Calculated properties

Formula	Symmetry	Case	Method	Remark	Result	observed
intermetallic CoNi6Cu5	Immm	-	r2SCAN meta-GGA	-	mass per unit volume 9.252 g/cc; average nearest-neighbor distance 2.456 Å; lattice parameter a 3.558 Å; unit-cell parameter b 6.885 Å; c 10.68 Å; average of the 12 shortest interatomic distances from the Ni site 2.490 Å	-
SO3	P21/c	uniaxial [001] strain of +1%	rev-vdW-DF2	-	effective mass of electrons 0.82 m0	-
Ga2Al2As3Sb	R3m	-	MS2	-	volume per atom 24.3 Å³/atom	-
intermetallic NiAgCuAl	Pmmm	biaxial ε∥ = +3%, (001) plane	r2SCAN meta-GGA	doubtful	strain energy Es 13.66 meV/atom	-
intermetallic IrCuAl2	Cmme	-	DFT (PBEsol)	-	density of states within about 0.2 eV of the Fermi energy 0.080 states/eV per atom	-
intermetallic CoNi4Ru2Al4	P3m1	shear strain of +1.5% between the [11-20] and [1-100] directions	HSE06 hybrid DFT	-	net magnetization 0.44 Bohr magnetons per atom	-
β-SnS	Cmcm	biaxial ε∥ = -1%, (010) plane	optB88-vdW	doubtful: the gap is so narrow that the bands may be inverted	hole effective mass (harmonic mean over directions) 0.140 m0	unstrained SnS (orthorhombic, Pnma): hole mass 0.95 m_e (density-of-states)
intermetallic LaOsAl4	Pmma	-	WC	-	density of states within about 0.4 eV of the Fermi energy 0.418 states/eV per atom	-
Pt4Co4Ge	I4/mmm	-	r2SCAN meta-GGA	without LO-TO splitting	ω_max(Γ) 246 cm⁻¹	-
CaAl2Po4	I422	-	DFT (PBEsol)	-	volume per atom 32.7 Å³/atom	-
TiMoInC	P63mc	-	MVS	-	density of states within about 0.2 eV of the Fermi energy 0.385 states/eV per atom	-
Hf3Pd2Sn3	P-62m	-	HSE03	-	volume per atom 20.4 Å³/atom	-
cadmium hafnium nitride (CdHfN2)	I41/amd	-	DFT (PBEsol)	-	hole effective mass (harmonic mean over directions) 0.586 m0; median energy of optical transitions 4.688 eV	-
C2Cl3N	Cmc21	under 3 GPa	r2SCAN+D4	-	hole effective mass (harmonic mean over directions) 1.825 m0	-
intermetallic NbCr4Mo2	R-3m	-	vdW-DF-C09	-	density of states within about 0.2 eV of the Fermi energy 0.641 states/eV per atom	-
LaFCl2	R3m	uniaxial [1-100] strain of +1%	HSE06+D3	-	effective mass of electrons 1.28 m0	-
yttrium scandium gallium oxide (Y5ScGa2O2)	Amm2	-	PET-OMAD-S (machine-learned potential)	-	volume per atom 19.8 Å³/atom	-
NiCu4In3	P3m1	-	DFT (PBEsol)	-	mass per unit volume 8.518 g/cc; average nearest-neighbor distance 2.555 Å; lattice parameter a 2.976 Å; average of the 6 shortest interatomic distances from the Ni site 2.422 Å	-
intermetallic CoAgCu2	P2/m	-	WC	-	net magnetization 0.35 Bohr magnetons per atom	-
Mo3Si4Ge2	C2	-	PET-OMAD-S (machine-learned potential)	without LO-TO splitting	ω_max(Γ) 391 cm⁻¹	-
cesium silver cadmium sulfide (CsAgCdS2)	I-4m2	-	HSE06 hybrid DFT	-	strong-absorption onset (α = 10 μm⁻¹) 3.478 eV; reflectivity R(λ = 589 nm) 16.88 %; index of refraction n for 589 nm light 2.394; extinction coefficient k at 589 nm 0.024; index of refraction n for 193 nm light 2.292; extinction coefficient k at 193 nm 1.082	-
Ga4Al4Te3SeS4	P3m1	[11-20] axis strained by -4.5%, remaining dimensions unchanged	HSE06+D3	-	average nearest-neighbor distance 2.406 Å; minimum first-shell distance around Te 2.571 Å; maximum first-shell Te–neighbour separation r_max 2.597 Å	-
lacunar spinel Nb4GaS8	-	-	DFT (PBEsol)	-	volume per atom 18.7 Å³/atom	volume 19.14 Å³/atom (293 K, diffraction)
intermetallic TaPd6Zn	P4/mmm	-	DFT (PBEsol)	-	formation energy from the elements -0.50 eV atom⁻¹	-
ordered PbGe0.75Sn0.25	Cmm2	-	LAK	doubtful: it includes the strain energy of another functional's geometry	formation energy from the elements 0.19 eV atom⁻¹	-
wurtzite ZnTe	P63mc	uniaxial [11-20] strain of +1%	rMGGAC	-	effective mass of electrons 0.23 m0	unstrained ZnTe (F-43m): electron mass 0.12 m_e (weighted average over directions)
C3H3N7O3	P-1	-	HSE06+D3	-	theoretical direct band gap 4.454 eV; hole effective mass (harmonic mean over directions) 4.260 m0	-
intermetallic RhAg3Pd2	P4/mmm	-	MACE-MPA-0 (machine-learned potential)	without LO-TO splitting	ω_max(Γ) 168 cm⁻¹	-
intermetallic Sc2IrNi2Pt	P-1	-	BEEF-vdW	-	density of states within about 0.4 eV of the Fermi energy 0.882 states/eV per atom	-
nickel indium selenide (Ni3In2Se2)	R-3m	biaxial ε∥ = -1%, (0001) plane	MACE-MPA-0 (machine-learned potential)	-	strain energy Es 1.269 meV/atom; avg. in-plane stress (+ = tension) -1.169 GPa	-
Ag3AsO3	R3c	-	rSCAN	-	hole effective mass (harmonic mean over directions) 1.095 m0	-
intermetallic Ti3Nb2Mo2	C2/m	-	MACE-MPA-0 (machine-learned potential)	-	formation energy from the elements -0.06 eV atom⁻¹	-